DFT results

When Sm(IO3)3 (10-1) in P21/c, #14 is calculated with r²SCAN, the γ_surf is 0.40 J/m2. When LaRhGa3 in Cmcm, #63 is calculated with r²SCAN, the E_f is -0.82 eV/atom. We ran r²SCAN on SrLaMgTaO6 in P21 and found that its Wulff area fraction of the main facet family is 17 % and its equilibrium morphology flatness is 1.04. We ran r²SCAN on Mg3CuGa3 in C2/m, #12 and found that its average volume per atom is 18.2 Å3/atom. We ran r²SCAN on T2-Nb5SiB2 (100) and found that its workfunction is 3.36 eV. When Sr6UO8 in Fm-3m, #225 is calculated with r²SCAN, the magnetization M is 0.00 μ_B/atom. When ordered ZnTe0.25S0.75 (110) in P-43m, #215 (against: ZnTe) is calculated with r²SCAN+rVV10, the ionization energy (IE) calculated with a semilocal XC functional is 5.90 eV and the electron affinity Eea calculated with a semilocal XC functional is 4.21 eV. We ran r²SCAN on the (114) surface of Fe3Co4Si in I4/mmm and found that its γ_surf is 2.51 J/m2. We ran r²SCAN on Sc2ZrO5 in Pnma, #62 and found that its average volume per atom is 13.4 Å3/atom. When Ruddlesden–Popper Sr3Zr2O7 in Cmc21, #36 is calculated with HSE, the calculated Eg (direct) is 5.39 eV, the calculated band gap in the presence of spin-orbit coupling is 5.34 eV, the mass density is 5.24 g/cm^3 and the decomposition energy (negative if stable) is 4 meV/atom. We ran band alignment in G0W0 (on r²SCAN's bands) on the (0001) surface of GeAs2Se4 in R-3m and found that its ionization energy (G0W0) is 5.49 eV, its depth of the G0W0 quasiparticle conduction band edge below the vacuum level is 4.81 eV, its CBM energy above the H⁺/H₂ redox level at pH 7 (G₀W₀) is -0.79 eV, its E(O2/H2O) − E_VBM (G0W0, pH 7) is 0.24 eV and its limiting overpotential available for splitting neutral water at the most stable facet from one-shot GW is -0.79 eV. We ran HSE on ordered Hg0.2Cd0.8Te in I-4, #82 and found that its calculated Eg (direct) is 1.23 eV. Experiment gives Hg0.2Cd0.8Te (alloy, F-43m) a band gap of 1.05 eV (300 K, optical transmission).